Simulation summary

C5H10N2NiO8 (P-1), at 4 GPa | DFT (LDA) | total magnetic moment per atom 0.08 μB/atom
A15 triniobium germanide | DFT-r2SCAN | length of lattice vector a 5.145 Å | theoretical density 8.569 g/cc | average distance from each atom to its closest neighbor 2.648 Å | shortest Ge–neighbor distance in the first coordination shell 2.876 Å | longest Ge bond length in the first coordination shell 2.876 Å [expt.: a = 5.168 Å (cubic, X-ray diffraction), density 8.47 g/cm³ (β-W type, X-ray density)]
Ga6AlAsSb6 (R3m), (0001) in-plane biaxial strain of +2% | DFT-PBEsol | DOS within ~0.4 eV of EF 0.070 states/eV per atom | energy relative to the unstrained structure 7.583 meV atom⁻¹ | mean in-plane stress (negative in compression) 2.194 GPa
ZnSc2SnO6 (R3) | DFT-PBEsol | hole conductivity effective mass (directional harmonic mean) 1.832 mₑ | median optical excitation energy 7.666 eV
CdMgSe2 (Pmmn), on the lattice of PbMgSe2 | r2SCAN+rVV10 | median optical excitation energy 3.876 eV
ZrNb2VN4 (P2/m), spins alternating (001) planes | DFT-PBEsol (remark: doubtful: the cells may be in different spin or electronic states, so their differences needn't come from the stated change) | volume per atom 10.3 Å3/atom
Rb2ZnPo2 (Ibam) | DFT-HSE06 | computed min. direct gap 1.968 eV
TiMo2Co (Imm2), all spins aligned parallel | OFR2 | total magnetic moment per atom 0.34 μB/atom
Co4CuAg (P4/mmm) | mBEEF | total magnetic moment per atom 1.21 μB/atom
Cs2Rb2HgSb2 (R-3m), (0001) in-plane biaxial strain of -1% | DFT-r2SCAN | volume per atom 52.1 Å3/atom
Ca3SiO (Imma), (010) in-plane biaxial strain of -4.5% | GAM | computed energy gap 0.00 eV [expt.: unstrained Ca3SiO (Imma): band gap 0.87 eV (powder, diffuse reflectance)]
Mg2ZnBN3 (P6_3/mmc) | DFT-PBEsol | length of lattice vector a 3.436 Å | c 16.53 Å | theoretical density 3.278 g/cc | average distance from each atom to its closest neighbor 1.743 Å
TiPt2Al (Fm-3m) | BEEF-vdW | computed energy gap 0.00 eV
Y2PdMn3Ga4 (P-4m2) | HSE12s | DOS within ~0.2 eV of EF 0.374 states/eV per atom | spin polarisation near the Fermi level 11.33 % | largest on-site spin moment 4.511 μ_B
MgFePd6 (P4/mmm), (001) in-plane biaxial strain of +1% | DFT-PBEsol | strain perpendicular to the (001) plane -1.395 %
CaLuSi2 (Amm2) | PET-OMat-S (machine-learned potential) | volume per atom 21.6 Å3/atom
AlBr2I (C2/m) | DD-RSH-CAM | computed energy gap 4.94 eV
Hf3ZrS8 (R-3m), uniaxial strain ε = +3.6% along [1-100] | rev-vdW-DF2 | hole conductivity effective mass (directional harmonic mean) 0.843 mₑ | energy relative to the unstrained structure 11.21 meV atom⁻¹ | uniaxial stress (+ tensile, − compressive) 4.457 GPa
ThSi2-type yttrium disilicide (I4_1/amd), (110) in-plane biaxial strain of -0.5% | DFT-HSE06 | volume per atom 19.0 Å3/atom [expt.: unstrained YSi2 (P6/mmm): volume 17.53 Å³/atom (diffraction)]
CdY2GaO (P4/mmm) | MACE-MPA-0 (machine-learned potential) | compression modulus 75 GPa
C4Cl6 (R-3m), at a pressure of 4.5 GPa | MACE-MPA-0+D3(BJ) (machine-learned potential) | volume per atom 17.9 Å3/atom
cubic ZrO2 (Fm-3m) | DFT-r2SCAN | energy relative to the Pbcn phase 14.02 meV atom⁻¹
Pb2Bi2S7 (Imma) | DFT (LDA) (remark: doubtful) | DOS within ~0.4 eV of EF 0.258 states/eV per atom
Zr2MnRh (P4/mmm), P4/mmm chemical order, 67% hetero-pairs | DFT-PBEsol | DOS within ~0.4 eV of EF 0.721 states/eV per atom | total energy minus that of the P4/mmm configuration in which 33% of pairs are unlike 48.88 meV atom⁻¹